Simulation summary

Compound & Symmetry & Theory & Remark & Enthalpy of formation [eV per atom] & experimental value \\
\hline
Mg4Sc4ZnCu & Cmmm, orthorhombic & optB86b-vdW & doubtful: it includes the strain energy of another functional's geometry & -0.14 & - \\
Nb5TiCN5 & P3m1 & PET-OMat-S (machine-learned potential) & - & -1.07 & - \\
YZrSn & P4/nmm & OFR2 & - & -0.69 & - \\
K3Rh3Te5Se & Cm, monoclinic & DFT (PBEsol) & - & -0.62 & - \\
Pt2Al3 & I4/mmm, tetragonal & DFT (r2SCAN) & - & -0.87 & Pt2Al3 (P-3m1): formation enthalpy = -475 kJ/mol (quoted from the de Boer and Pretorius compilations) \\
LiFeO3 & R-3, rhombohedral & DFT (r2SCAN) & - & -1.58 & - \\
Sr2CuAg & P4/mmm, tetragonal & DFT (r2SCAN) & - & -0.07 & - \\
In4PAs3 & I-42m, tetragonal & DFT (r2SCAN) & - & -0.39 & - \\
alpha-Ta2C & P-3m1 & DFT (PBEsol) & - & -0.67 & formation enthalpy = -48.5 kcal/mol (298 K) \\
Fe5NiGa2 & I4/mmm, tetragonal & PET-OMat-S (machine-learned potential) & - & -0.14 & - \\
InGa4As3Sb2 & R3m, rhombohedral & DFT (r2SCAN) & - & -0.32 & - \\
Pt2Cu3 & R-3m, rhombohedral & r²SCAN+D3(BJ) & - & -0.13 & - \\